[r2SCAN+rVV10] orthorhombic InTlI2 [Amm2]: average volume per atom = 37.3 Å³ per atom
[r2SCAN+rVV10] trigonal La2O2Se [P-3m1]: average volume per atom = 20.6 Å³ per atom [measured: volume = 20.44 Å³/atom (diffraction)]